Simulation summary

| formula | symmetry | functional | lattice constant a [Å] | lattice constant b [Å] | lattice constant c [Å] | density [g/cm³] | mean distance to the nearest neighbour [Å] | lab value |
|---|---|---|---|---|---|---|---|---|
| C22H24S4 | P-1 | r²SCAN+D3(BJ) | 6.045 | 10.44 | 15.66 | 1.407 | 1.205 | a = 10.701, b = 15.76, c = 6.242 Å (293.1 K, X-ray diffraction, on the paper's own axes) |